First-principles data

vdW-DF-cx gives S2SeSn2Te (P3m1, #156) (+1% uniaxial deformation along [1-100]) a calculated band gap of 0.00 eV.
r2SCAN predicts that AgF6PbRb (P312, #149) (same cell size and shape as CsAgPbF6) (remark: without LO-TO splitting) has a highest zone-center phonon of 480 cm⁻¹.
In the lab, HfO2 (P21/c) at ambient pressure shows a volume of 11.53 Å³/atom (diffraction). r2SCAN0 gives anatase HfO2 (12 GPa) a volume of 12.9 Å³ per atom.
MACE-MPA-0 (machine-learned potential) predicts that Al2Co2Si (P-3m1, #164) (-2% uniaxial deformation along [0001]) (remark: without LO-TO splitting) has a highest zone-center phonon of 374 cm⁻¹.
PET-MAD-S 1.6 (machine-learned potential) gives AgClO2Sr2 (R-3m, #166) a lowest optical phonon at the zone centre (negative if imaginary) of 54.31 cm⁻¹, a mean lattice thermal conductivity at 300 K of 4.485 W/(m K), a lattice thermal conductivity across the c axis at 300 K of 4.938 W/(m K), a lattice thermal conductivity along the c axis at 300 K of 3.577 W/(m K) and a mean lattice thermal conductivity at 300 K with a single isotope of each element of 4.536 W/(m K).
r2SCAN predicts that MoN6Nb5 (P-62m, #189) has a formation energy of -1.15 eV per atom.
Stillinger-Weber (force field) predicts that Cd4Hg2S3Se2Te (Cm, #8) (-3.6% (001) biaxial strain, out-of-plane dimension fixed) (remark: without LO-TO splitting) has a highest zone-center phonon of 372 cm⁻¹.
AM05 predicts that Ga2NiSe4 (P-42m, #111) has a density of states within about 0.2 eV of the Fermi level of 0.659 states/eV per atom, a spin polarisation near the Fermi level of -22.85 % and a largest spin moment on one atom of 0.889 μB.
Experiment gives unstrained Co2GaMn (cubic Heusler, Fm-3m) a saturation moment per atom of 1.01 μB. WC gives L21 Co2GaMn (+2% (111) biaxial strain, out-of-plane dimension fixed) a magnetic moment of 1.03 μB per atom.
r2SCAN gives In2LiPd (Fm-3m, #225) a density of 8.091 g/cm³, a mean distance to the nearest neighbour of 2.838 Å, a lattice constant a of 6.554 Å and a mean distance from the Li site to its 8 nearest neighbours of 2.838 Å.
PBEsol gives Al2HfMgN4 (P2/m, #10) a transverse speed of sound in a polycrystal of 4.934 km/s and an elastic Debye temperature of 763.0 K.
PBEsol predicts that Ba3O9SrTa2 (P-3m1, #164) ((10-10)-plane biaxial strain: +2.4%) has a lowest optical phonon at the zone centre (negative if imaginary) of -104.4 cm⁻¹.
PET-OMat-S (machine-learned potential) predicts that ScIn2N3 (Immm) has a bulk modulus of 168 GPa.
Experiment gives SnO2 (P42/mnm) a band gap of 3.7 eV (n-type). GW (G0W0 from r2SCAN) gives SnO2 (I-4) a calculated smallest direct gap of 4.824 eV.
PBEsol predicts that C4V3Zr (Pmmm, #47) has a lowest optical phonon at the zone centre (negative if imaginary) of 87.78 cm⁻¹.
r2SCAN gives P2ScTi (R-3m, #166) (5 GPa) a lattice constant a of 3.574 Å, a lattice constant c of 17.70 Å, a density of 3.937 g/cm³, a mean distance to the nearest neighbour of 2.513 Å, a shortest distance from Sc to its first shell of neighbours of 2.586 Å and a longest distance from Sc to its first shell of neighbours of 2.586 Å.
PBEsol predicts that SrYSn4 (I-4m2) has a density of states within about 0.2 eV of the Fermi level of 0.450 states/eV per atom.
HISS gives CuGeTa (P6_3/mmc, #194) (remark: without LO-TO splitting) a highest zone-center phonon of 252 cm⁻¹.
HSE06 gives InLa6Pb3 (Pmm2, #25) (remark: doubtful: it relaxed to a cell whose proportions differ from the given one's by over 8%) a calculated band gap of 0.00 eV.
r2SCAN+rVV10 gives Ag2Au3 (C2/m, #12) (8 GPa) a volume of 16.3 Å³ per atom.
PBEsol gives SbScF6 (R-3) a bulk modulus of 8 GPa.
r2SCAN gives As3BiCd2Ge2 (C2, #5) a mean distance from the Ge site to its 4 nearest neighbours of 2.528 Å.
PET-OMat-S (machine-learned potential) predicts that CoMn4PdTa6 (I4/mmm, #139) has a bulk modulus of 217 GPa.
r2SCAN+SOC predicts that YRhP (P-62m) has a formation energy of -1.35 eV per atom.
vdW-DF-C09 predicts that AgAsSc2Se2 (I-4m2, #119) (remark: without LO-TO splitting) has a highest zone-center phonon of 276 cm⁻¹.
r2SCAN predicts that LaPdSi (I4_1md, #109) (+2.25% uniaxial deformation along [110]) has a lattice constant a of 4.313 Å, a lattice constant c of 14.58 Å, a density of 6.698 g/cm³, a mean distance to the nearest neighbour of 2.708 Å, a shortest distance from La to its first shell of neighbours of 3.204 Å and a longest distance from La to its first shell of neighbours of 3.349 Å.
Measurements on C2F6O3 (P-1) at ambient pressure find a volume of 12.73 Å³/atom (diffraction). PET-OMat-S+D3(BJ) (machine-learned potential) predicts that C2F6O3 (P-1, #2) (3 GPa) has a volume of 10.8 Å³ per atom.
mBEEF predicts that AgAuSr (P-1, #2) has a density of states within about 0.4 eV of the Fermi level of 0.343 states/eV per atom.
PBEsol predicts that Cd5O6Zn (P-4m2, #115) has a formation energy of -1.00 eV per atom.
PBEsol predicts that Ag2K2S4Th (C2/m, #12) has a static dielectric constant of 12.1.
PBEsol predicts that GeIr (P6_3/mmc, #194) (same cell size and shape as IrSn) has a density of states within about 0.2 eV of the Fermi level of 0.534 states/eV per atom and a mean Fermi velocity of 5.714 10⁵ m/s.
Measurements on In0.6Al0.4P (alloy, P63mc) find a band gap of 2.23 eV (nanostructure, 300 K, photoluminescence). LDA predicts that ordered In0.6Al0.4P (I-4m2, #119) has a calculated band gap of 1.08 eV.